compound & space group & system & functional & remark & result & measured \\
\hline
TiNb & Fd-3m & - & HSE06 & without LO-TO splitting & maximum zone-center phonon frequency (no LO-TO splitting) 218 cm^-1 & - \\
Mo2GaC MAX phase & - & under uniaxial strain of +2% in the [1-100] direction & HSE06 & without LO-TO splitting & maximum zone-center phonon frequency (no LO-TO splitting) 632 cm^-1 & - \\
MgGeN2 & R-3m & - & RS-DDH+SOC & - & theoretical E_gap 1.50 eV & MgGeN2 (Pna21): band gap 4.28 eV (film, optical transmittance) \\
ScTaO4 & I-4m2 & - & RPA@r²SCAN & - & heat of formation -3.39 eV per atom & - \\
Zr4GaSnC2 & P-6m2 & - & PBEsol & - & stiffness matrix element C33 247.2 GPa; stiffness matrix element C44 97.80 GPa; Poisson's ratio (Hill) 0.223; longitudinal sound speed in the polycrystalline material 6.169 km s⁻¹; polycrystalline transverse sound velocity 3.685 km s⁻¹; Debye temperature from elastic constants 471.4 K & - \\
Rh2PtAl3 & P4/mmm & - & optB88-vdW & - & mean atomic volume 14.2 Å³/atom & - \\
NbMoSe2Te2 & P3m1 & - & HSE06 & - & theoretical E_gap 0.00 eV & - \\
Sr6S5Se & C2/m & - & PBEsol & - & mean atomic volume 27.1 Å³/atom & - \\
half-Heusler TiPtGe & F-43m & +1% uniaxial strain along [001] & WC & - & minimum optical phonon frequency ω_min at the Γ point (imaginary modes negative) 190.8 cm^-1 & - \\
VRuIrGa & F-43m & - & PBEsol & without LO-TO splitting & maximum zone-center phonon frequency (no LO-TO splitting) 224 cm^-1 & - \\
CuAlSn2O6 & R3 & at p = 4 GPa & PBEsol & without LO-TO splitting & maximum zone-center phonon frequency (no LO-TO splitting) 663 cm^-1 & - \\
InSnSe3 & P-31m & - & PBEsol+D3(BJ) & - & mean atomic volume 25.7 Å³/atom & - \\
TiCr5 & C2/m & under biaxial strain of -1.6% in the (010) plane & MACE-MPA-0 (machine-learned potential) & - & minimum optical phonon frequency ω_min at the Γ point (imaginary modes negative) 177.2 cm^-1 & - \\
MgSc3Pt2 & P4/mmm & - & HISS & - & mean atomic volume 19.2 Å³/atom & - \\
BaCuZn2 & R3m & - & PBEsol & - & mean ρ_0 × λ over crystal directions 13.25 10⁻¹⁶ Ω m²; ρ_0λ within the basal plane 11.44 10⁻¹⁶ Ω m²; c-axis resistivity scaling figure of merit (ρ_0λ) 19.38 10⁻¹⁶ Ω m²; Poisson's ratio (Hill) 0.345 & - \\
Pd3AgCu2 & P-3m1 & - & HSE06 & without LO-TO splitting & maximum zone-center phonon frequency (no LO-TO splitting) 233 cm^-1 & - \\
Sc2InAlN4 & C2/m & -2.4% uniaxial strain along [100], other dimensions held & r²SCAN & without LO-TO splitting & maximum zone-center phonon frequency (no LO-TO splitting) 685 cm^-1 & - \\
W2CoIr3 & R-3m & - & PBEsol & not the ground state & heat of formation 0.14 eV per atom & - \\
BaSrH3Br & C2/m & - & PBEsol & without LO-TO splitting & maximum zone-center phonon frequency (no LO-TO splitting) 993 cm^-1 & - \\
Na2Hf2O5 & C2/m & under uniaxial strain of +1.5% in the [100] direction & r²SCAN & - & mean atomic volume 16.6 Å³/atom & - \\
RbMgCl3 & Pm-3m & -1% biaxial strain in the (110) plane & r²SCAN & - & elastic strain energy 1.159 meV/atom; mean in-plane normal stress in the tension-positive convention -0.755 GPa & - \\
Na2HgF5 & P4/mmm & - & HSE06 & - & N(E) within ~0.2 eV of E_F 0.364 states/eV per atom & - \\
Sr2Mn2OTe2F2 & I4/mmm & -1.5% uniaxial strain along [110], other dimensions held & r²SCAN+rVV10 & - & magnetic moment per atom 0.00 μB/atom & - \\
BePb2Sn3Te6 & C2/m & - & BEEF-vdW & doubtful: it includes the strain energy of another functional's geometry & heat of formation -0.21 eV per atom & - \\